DFT results

rev-vdW-DF2 run on MoPt2-type VNi₂, (100) surface plane, 3.7 Å film finished: near-Fermi-level density of states (DOS, window half-width ≈ 0.2 eV) = 1.542 states/eV per atom
LDA run on MnNiAs in F-43m, (110) surface, 6.0 Å film finished: near-Fermi-level density of states (DOS, window half-width ≈ 0.2 eV) = 0.498 states/eV per atom, spin polarization P close to the Fermi level = 29.09 %, maximum site-projected spin moment = 3.978 μB
PBE run on GaAl₂AsSb₂ in No. 6 finished: unit cell dimension a = 6.033 Å, cell length b = 4.296 Å, c-axis length = 12.91 Å
PBE run on L12 PdPt₃ finished: atomic volume = 15.5 Å³/atom
MACE-MPA-0+D3(BJ) (machine-learned potential) run on 2H-CuInO2 in P63/mmc, (11-20) surface, 6.6 Å film finished: E_surf = 1.09 J/m2
vdW-DF-C09 run on Ga₃P₂As in No. 119 finished: calculated smallest direct gap = 1.401 eV
PBE+D3(BJ) run on Hf2ZrS6 in P-3m1, neutral Hf vacancy, 36-atom cell, from the pure elements finished: formation enthalpy = 9.19 eV
PET-OMat-S (machine-learned potential) run on MgAl₃ in No. 65, point defect Al(Mg)×, 32-atom cell, Mg-rich finished: formation enthalpy = -0.12 eV
r2SCAN+D3(BJ) run on α-SnO in P4/nmm, Bi substituting for Sn, 1 in 16 finished: near-Fermi-level density of states (DOS, window half-width ≈ 0.4 eV) = 0.081 states/eV per atom
PBE run on L12 Fe₃Ge, (111) surface plane, 8.3 Å film finished: magnetic moment = 1.66 μ_B/atom
PBE run on PdZnAl₄ in No. 97, (100) surface plane, 9.3 Å film finished: mean nearest-neighbour (NN) spacing = 2.541 Å, film thickness (nucleus to nucleus) = 7.253 Å, minimum nearest-neighbour distance = 2.507 Å
r2SCAN run on gallium monoarsenide, (110) surface plane, 8.0 Å film finished: calculated E_gap = 1.29 eV; vs measured: bulk GaAs (zincblende, F-43m): band gap 1.43 eV
PET-OMat-S (machine-learned potential) run on PbSnSeTe in No. 160, (112̄0) surface plane, 4.4 Å film finished: E_surf = 0.15 J/m2
rigid-ion Morse (force field) run on ZrSnO₄ in No. 88 (remark: doubtful: the cell and its end members may not have kept one structure) finished: mixing enthalpy with respect to P42/nmc ZrO₂ and P42/nmc SnO₂ = 11.34 meV/atom
HSE06@PBE run on alpha-HGaO₂, (010) surface plane, 7.4 Å film finished: calculated E_gap = 4.31 eV; vs measured: HGaO2 (Pnma): band gap 4.9 eV (nanostructure, UV-vis absorption)
PET-OMAD-S (machine-learned potential) run on AgAu₂ in No. 71, (010) surface plane, 4.1 Å film finished: E_surf = 1.21 J/m2
r2SCAN run on aluminium arsenide, (110) surface plane, 4.0 Å film finished: ionisation energy = 5.95 eV; vs measured: AlAs (F-43m): ionisation energy 6 eV
PBEsol run on Cd3SSeTe in P3m1, neutral Se interstitial, 24-atom cell finished: largest displacement of a host atom = 1.073 Å
rSCAN run on CsRbCu₂O₄ in No. 38, (010) surface plane, 12.7 Å film finished: E_vac − E_CBM = 3.23 eV
HSEsol run on Sb₂SeTe₂ in No. 160, two-dimensional structure, 3 layers (remark: doubtful) finished: ionisation energy = 4.39 eV
LDA run on PtCuAl₄ in No. 123 (remark: doubtful: it includes the strain energy of another functional's geometry) finished: ΔE_f = -0.55 eV/atom
SevenNet-l3i5 (machine-learned potential) run on TaWSe₄ in No. 164, point defect V(Ta)×, 36-atom cell, from the pure elements (remark: doubtful: it includes the strain energy of another functional's geometry) finished: formation enthalpy = 3.16 eV
PET-OMAD-S (machine-learned potential) run on Pt2GeSi in Pmc21 finished: wavenumber of the lowest-lying optical phonon at the Brillouin zone centre (negative if imaginary) = 11.64 cm-1
PBE run on muriate of potash, slab model of the (110) surface, about 8 Å thick, with Rb for the outermost K finished: calculated E_gap = 4.12 eV
PBEsol run on bcc elemental iron in No. 229, (111) surface plane, 5.7 Å film (remark: doubtful: it includes the strain energy of another functional's geometry) finished: E_surf = 3.15 J/m2; vs measured: Fe (Im-3m): mean surface energy 2 J/m²
PBE run on Bi₄Sb₂STe₈ in No. 12 (remark: doubtful: the gap is so narrow that the bands may be inverted) finished: hole eff. mass (directional harmonic avg.) = 0.137 m₀
HSE06@PBE run on Mg₆S₃Te₂Se in No. 157, (101̄0) surface plane, 6.4 Å film finished: E_vac − E_CBM = 2.97 eV
MACE-MPA-0 (machine-learned potential) run on cubic SrTiO3 in Pm-3m, S substituting for O, 1 in 24 finished: substitution energy E_sub = 4.51 eV
HSE06@PBE run on ordered Al₀.₇₅In₀.₂₅Sb in No. 215 finished: calculated max. energy gap near E_F = 1.506 eV, calculated energy of the lowest unoccupied state relative to the highest occupied state = 1.506 eV
PBEsol run on GaAl₆N₇ in No. 160, point defect Hg(Al) (site 4 of 6), 16.7% Hg finished: unit cell dimension a = 3.132 Å, c-axis length = 55.98 Å, mean dopant–neighbour distance over the 4 closest atoms = 2.249 Å, ΔV_atom/V_atom = 6.740 %
PBE run on ScInN2 in Pmmn finished: atomic volume = 12.4 Å³/atom
PBEsol run on TiTaRu₂ in No. 123 finished: unit cell dimension a = 3.068 Å, c-axis length = 6.281 Å